Computed values

* LuZnGe [P63/mmc, hexagonal]: GGA-PBEsol (remark: without LO-TO splitting) highest-frequency Γ mode without LO–TO splitting 267 1/cm
* Mg3Zn4Se7 [R3m, rhombohedral]: GGA-PBEsol lowest ω_opt(Γ) (< 0 if imaginary) 25.99 1/cm
* CrRu2 [C2/m, monoclinic], +1.2% biaxial strain in the (001) plane: r²SCAN calculated band gap E_g 0.0 eV
* FeIrPt6 [I4/mmm]: GGA-PBEsol electronic density of states near the Fermi level (within about 0.2 eV) 0.899 states/eV per atom, near-E_F spin polarization 9.02 %, largest on-site spin moment 3.130 μB, spin-orbit-induced magnetic anisotropy energy (positive for an easy axis) -0.383 meV/atom, magneto-crystalline anisotropy energy (MAE) per volume (positive values favour an easy axis) -4.226 MJ/m³
* PdNi2Al [P4/mmm, tetragonal]: PET-OMat-S (machine-learned potential) formation enthalpy -0.5 eV atom⁻¹
* KNaSr2Cl6 [R3, rhombohedral], +2.25% uniaxial strain along [11-20], other dimensions held: PET-OMat-S+D3(BJ) (machine-learned potential) elastic strain energy 1.678 meV/atom, σ_uniaxial (tensile > 0) 0.775 GPa
* Hf5Te4 [I4/m], -0.5% biaxial strain in the (001) plane: GGA-PBEsol electronic density of states near the Fermi level (within about 0.2 eV) 0.533 states/eV per atom, elastic strain energy 0.417 meV/atom, average in-plane stress (tensile positive) -0.576 GPa
* Fe4Ir2GaGe [P-4m2, tetragonal]: HSEsol electronic density of states near the Fermi level (within about 0.2 eV) 0.287 states/eV per atom, near-E_F spin polarization 5.13 %, largest on-site spin moment 3.320 μB
* C10H10F6IN2P [C2/m, monoclinic], -1.5% biaxial strain in the (100) plane: rVV10 (remark: doubtful) directionally averaged hole effective mass (harmonic mean) 1.661 mₑ
* Hf2Zr2CN3 [P3m1]: MACE-MPA-0 (machine-learned potential) Voigt–Reuss–Hill shear modulus 141.2 GPa, modulus of elasticity (Hill average) 356.2 GPa, C11 466.4 GPa, C12 161.7 GPa, C13 119.4 GPa, C33 507.2 GPa
* NbMo2S3Se3 [P3m1, trigonal], -0.5% uniaxial strain along [1-100]: r2SCAN-L electronic density of states near the Fermi level (within about 0.2 eV) 0.321 states/eV per atom
* K2ZrTaS6 [Fm-3m]: HSE06 lowest ω_opt(Γ) (< 0 if imaginary) -95.02 1/cm
* SnF4 [C2/c, monoclinic]: r2SCAN+D3(BJ) directionally averaged hole effective mass (harmonic mean) 1.686 mₑ
* VTi2Si3C6 [P3m1], +1% uniaxial strain along [11-20]: r²SCAN mean lateral strain ε_lat -0.239 %
* YSc2AlC [P4/mmm]: HSE06 lowest ω_opt(Γ) (< 0 if imaginary) 149.9 1/cm
* LaLuMn2Al6 [Fm-3m, cubic]: GGA-PBEsol ρ 5.206 g/cm^3, mean NN distance 2.457 Å, unit-cell edge length a 9.074 Å, ⟨d_NN⟩ (Lu site, 12-fold coordination) 3.208 Å
* Si-III: WC average volume per atom 18 Å³/atom [lab value: volume = 18.26 Å³/atom (diffraction)]
* Co2FeSi [Fm-3m, cubic]: PBEsol+DMFT largest lasting magnetic moment of any d shell in the paramagnetic regime 2.480 μB, largest instantaneous d-shell magnetic moment 2.694 μB
* AuAl [P21/m, monoclinic], +1.5% uniaxial strain along [001]: GGA-PBEsol calculated band gap E_g 0.0 eV [lab value: unstrained AuAl (monoclinic B31, P21/m): band gap = 0 eV (metallic, no gap)]
* Ni9ZnSb2 [I4/mmm, tetragonal], I4/mmm order with 56% unlike pairs: PBEsol+DMFT largest lasting magnetic moment of any d shell in the paramagnetic regime 0.136 μB, largest instantaneous d-shell magnetic moment 0.984 μB, quasiparticle mass enhancement 1/Z 1.655
* BaSrZrMnO6 [F-43m, cubic], spins 120° spiral: LDA magnetic moment per atom 0.0 μ_B/atom
* VSb3Te8 [R-3m, rhombohedral]: PBEsol+SOC electronic density of states near the Fermi level (within about 0.4 eV) 0.632 states/eV per atom, largest on-site spin moment 1.487 μB, largest single-atom μ_orb (magnitude) 0.032 μB
* HfFe4Ag [F-43m]: PET-OMat-S (machine-learned potential) polycrystalline longitudinal sound velocity 4.614 km s⁻¹, transverse wave speed c_T in a polycrystalline solid 2.796 km s⁻¹, Debye temperature Θ_D from the average sound velocity 384.3 K
* Mo7Co6 [R-3m], +1.5% uniaxial strain along [1-100]: r²SCAN average volume per atom 13 Å³/atom